Computed values

1. Zr2CuAl in #47: GGA-PBEsol Voigt-Reuss-Hill Poisson ratio ν_VRH 0.325, polycrystalline P-wave velocity 5.252 km/s, vt (polycrystal) 2.673 km/s, θD from elastic constants 342.6 K
2. half-Heusler NbIrSn: GGA-PBEsol Voigt-Reuss-Hill Poisson ratio ν_VRH 0.325, polycrystalline P-wave velocity 5.046 km/s, vt (polycrystal) 2.571 km/s, θD from elastic constants 318.4 K
3. TaPtGa in #216: GGA-PBEsol Voigt-Reuss-Hill Poisson ratio ν_VRH 0.327, polycrystalline P-wave velocity 4.625 km/s, vt (polycrystal) 2.344 km/s, θD from elastic constants 298.8 K
4. Cu7Ge in #225: BEEF-vdW Voigt-Reuss-Hill Poisson ratio ν_VRH 0.341, polycrystalline P-wave velocity 4.494 km/s, vt (polycrystal) 2.209 km/s, θD from elastic constants 316.5 K
5. aluminium orthovanadate (AlVO4) in #216: GGA-PBEsol Voigt-Reuss-Hill Poisson ratio ν_VRH 0.393, polycrystalline P-wave velocity 8.289 km/s, vt (polycrystal) 3.483 km/s, θD from elastic constants 423.7 K
6. ZrRuFeSn in #216: HSEsol Voigt-Reuss-Hill Poisson ratio ν_VRH 0.244, polycrystalline P-wave velocity 6.258 km/s, vt (polycrystal) 3.640 km/s, θD from elastic constants 483.5 K
7. Sr4Zr3PbO12 in #229: GGA-PBEsol Voigt-Reuss-Hill Poisson ratio ν_VRH 0.271, polycrystalline P-wave velocity 6.708 km/s, vt (polycrystal) 3.760 km/s, θD from elastic constants 513.4 K
8. W2MnCo3Ga2 in #107: GGA-PBEsol Voigt-Reuss-Hill Poisson ratio ν_VRH 0.305, polycrystalline P-wave velocity 5.471 km/s, vt (polycrystal) 2.900 km/s, θD from elastic constants 418.8 K
9. WMoCSi in #25: GGA-PBEsol Voigt-Reuss-Hill Poisson ratio ν_VRH 0.315, polycrystalline P-wave velocity 6.287 km/s, vt (polycrystal) 3.269 km/s, θD from elastic constants 466.9 K
10. HfRuCoAl in #216: HSE Voigt-Reuss-Hill Poisson ratio ν_VRH 0.233, polycrystalline P-wave velocity 6.001 km/s, vt (polycrystal) 3.539 km/s, θD from elastic constants 481.9 K
11. Nb3Pd in #223: GGA-PBEsol Voigt-Reuss-Hill Poisson ratio ν_VRH 0.333, polycrystalline P-wave velocity 5.662 km/s, vt (polycrystal) 2.835 km/s, θD from elastic constants 368.8 K
12. ScTiW4 in #216: GGA-PBEsol Voigt-Reuss-Hill Poisson ratio ν_VRH 0.328, polycrystalline P-wave velocity 4.939 km/s, vt (polycrystal) 2.498 km/s, θD from elastic constants 321.6 K
13. TaCu in #59: GGA-PBEsol Voigt-Reuss-Hill Poisson ratio ν_VRH 0.327, polycrystalline P-wave velocity 4.628 km/s, vt (polycrystal) 2.345 km/s, θD from elastic constants 319.0 K
14. Sc3SnO in #221: LDA Voigt-Reuss-Hill Poisson ratio ν_VRH 0.328, polycrystalline P-wave velocity 5.755 km/s, vt (polycrystal) 2.914 km/s, θD from elastic constants 383.2 K
15. MgNbCu4 in F-43m: HSE Voigt-Reuss-Hill Poisson ratio ν_VRH 0.320, polycrystalline P-wave velocity 5.137 km/s, vt (polycrystal) 2.642 km/s, θD from elastic constants 365.6 K
16. CsRbS in #216: HSE Voigt-Reuss-Hill Poisson ratio ν_VRH 0.336, polycrystalline P-wave velocity 2.825 km/s, vt (polycrystal) 1.403 km/s, θD from elastic constants 134.3 K
17. RuAl3 in Pm-3n: GGA-PBEsol Voigt-Reuss-Hill Poisson ratio ν_VRH 0.252, polycrystalline P-wave velocity 7.215 km/s, vt (polycrystal) 4.156 km/s, θD from elastic constants 564.6 K
18. NbIrSi in #216: GGA-PBEsol Voigt-Reuss-Hill Poisson ratio ν_VRH 0.323, polycrystalline P-wave velocity 5.766 km/s, vt (polycrystal) 2.946 km/s, θD from elastic constants 381.8 K
19. Ti3MgC in #221: GGA-PBEsol Voigt-Reuss-Hill Poisson ratio ν_VRH 0.203, polycrystalline P-wave velocity 8.389 km/s, vt (polycrystal) 5.119 km/s, θD from elastic constants 682.5 K
20. ZrCuAuZn in #216: GGA-PBEsol Voigt-Reuss-Hill Poisson ratio ν_VRH 0.416, polycrystalline P-wave velocity 4.073 km/s, vt (polycrystal) 1.542 km/s, θD from elastic constants 206.8 K
21. BaTaO3 in Pm-3m: PET-OMAD-S (machine-learned potential) Voigt-Reuss-Hill Poisson ratio ν_VRH 0.288, polycrystalline P-wave velocity 5.957 km/s, vt (polycrystal) 3.251 km/s, θD from elastic constants 453.0 K
22. AuSnBi in #216: HSE Voigt-Reuss-Hill Poisson ratio ν_VRH 0.460
23. Ti6ZnAl in #200: GGA-PBEsol Voigt-Reuss-Hill Poisson ratio ν_VRH 0.261, polycrystalline P-wave velocity 6.521 km/s, vt (polycrystal) 3.710 km/s, θD from elastic constants 489.0 K
24. Ba2RhVO6 in Fm-3m: GGA-PBEsol Voigt-Reuss-Hill Poisson ratio ν_VRH 0.284, polycrystalline P-wave velocity 6.549 km/s, vt (polycrystal) 3.595 km/s, θD from elastic constants 519.2 K
25. HfAg2In in #10: GGA-PBEsol Voigt-Reuss-Hill Poisson ratio ν_VRH 0.369, polycrystalline P-wave velocity 3.470 km/s, vt (polycrystal) 1.580 km/s, θD from elastic constants 197.9 K
26. MoAgNi2 in #25: GGA-PBEsol Voigt-Reuss-Hill Poisson ratio ν_VRH 0.404, polycrystalline P-wave velocity 5.153 km/s, vt (polycrystal) 2.066 km/s, θD from elastic constants 296.2 K
27. TaNb in P21/m: GGA-PBEsol Voigt-Reuss-Hill Poisson ratio ν_VRH 0.373, polycrystalline P-wave velocity 4.554 km/s, vt (polycrystal) 2.051 km/s, θD from elastic constants 264.8 K; vs lab value: TaNb (alloy, Im-3m): Debye temperature 239 K (calorimetric, T³ term of normal-state heat capacity)
28. TiRh7 in #225: GGA-PBEsol Voigt-Reuss-Hill Poisson ratio ν_VRH 0.253, polycrystalline P-wave velocity 6.523 km/s, vt (polycrystal) 3.752 km/s, θD from elastic constants 519.9 K
29. Ca2AlVO6 in Fm-3m: GGA-PBEsol Voigt-Reuss-Hill Poisson ratio ν_VRH 0.253, polycrystalline P-wave velocity 9.171 km/s, vt (polycrystal) 5.277 km/s, θD from elastic constants 801.7 K
30. FeCo3S4 in #121: rVV10 Voigt-Reuss-Hill Poisson ratio ν_VRH 0.255
31. MgLaAuGa in F-43m: GGA-PBEsol Voigt-Reuss-Hill Poisson ratio ν_VRH 0.369, polycrystalline P-wave velocity 3.488 km/s, vt (polycrystal) 1.588 km/s, θD from elastic constants 190.1 K
32. ScZr2N in #65: GGA-PBEsol Voigt-Reuss-Hill Poisson ratio ν_VRH 0.323, polycrystalline P-wave velocity 5.456 km/s, vt (polycrystal) 2.790 km/s, θD from elastic constants 357.0 K